[HSEsol] Bi2S3 (bismuth trisulfide), 2D form, on the lattice of Bi2Se3: calculated Eg = 1.36 eV
[DFT-r2SCAN] TiO2 (P3221), -0.8% uniaxial strain along [1-100]: volume = 19.7 Å³/atom [experiment: unstrained TiO2 (P42/mnm): volume 10.41 Å³/atom (diffraction)]
[DFT-PBE] WO3 (Pm-3m) (remark: doubtful): lowest ω_opt(Γ) (< 0 if imaginary) = -270.5 cm-1
[DFT-r2SCAN] rhombohedral CuInC2O6 (R-3), at 1.5 GPa: volume = 10.3 Å³/atom
[GFN1-xTB (tight binding)] tetragonal GeSi7 (P-4m2), -3% biaxial strain in the (001) plane, other dimensions held (remark: without LO-TO splitting): top zone-centre optical mode = 487 cm-1
[DFT-PBE] monoclinic PtNi3 (C2/m), +1% uniaxial strain along [001], other dimensions held: density of states within about 0.2 eV of the Fermi energy = 1.583 states/eV per atom, spin polarization ratio near the Fermi energy = -73.43 %, largest local magnetic moment (spin contribution) = 0.745 μ_B, total energy per atom referenced to zero strain = 1.296 meV atom⁻¹, σ (uniaxial, tension positive) = 3.290 GPa
[GFN1-xTB (tight binding)] trigonal WMoS3Se (P3m1): volume = 17.7 Å³/atom
[PET-OMat-S (machine-learned potential)] cubic Mn2HgCd (Fm-3m), +2.4% uniaxial strain along [111]: total energy per atom referenced to zero strain = 3.880 meV atom⁻¹, σ (uniaxial, tension positive) = 2.742 GPa
[HSE06@PBE] α-quartz beryllium fluoride: calculated lowest direct bandgap = 10.67 eV
[DFT (LDA)] monoclinic ScInSi2O7 (C2/m) (remark: doubtful: it includes the strain energy of another functional's geometry): ΔE relative to the C2 configuration = -2.161 meV atom⁻¹
[SevenNet-0 (machine-learned potential)] triclinic ZrGe2SiO8 (P1): volume = 18.4 Å³/atom
[DFT-PBE] LiBiO2 (R-3m): hole conductivity effective mass (directional harmonic mean) = 1.185 m0